DFT results

With HSE06 hybrid DFT, we obtain for ordered SnSe0.25S0.75 (#6) ((010) in-plane biaxial strain of -1.2%) a theoretical minimum vertical band gap of 0.939 eV. Experimentally, SnSe0.25S0.75 (alloy, orthorhombic, Pnma) has a smallest direct gap of 1.2 eV (film, UV-Vis transmission).

Calculations on C5H5NO3 (#62) (at 2 GPa) with HSE06+D3(BJ) yield a theoretical minimum vertical band gap of 4.891 eV.

With HSE06 hybrid DFT, we obtain for Rb4AuH3 (rubidium gold hydride) (#69) (remark: doubtful: the cells may differ in a second way, such as a distortion that only some of them made, so their differences needn't come from the stated change) a theoretical minimum vertical band gap of 2.484 eV.

With vdW-DF2, we obtain for C18H12N4 (#2) ((001) in-plane biaxial strain of +1.5%) a theoretical minimum vertical band gap of 1.671 eV.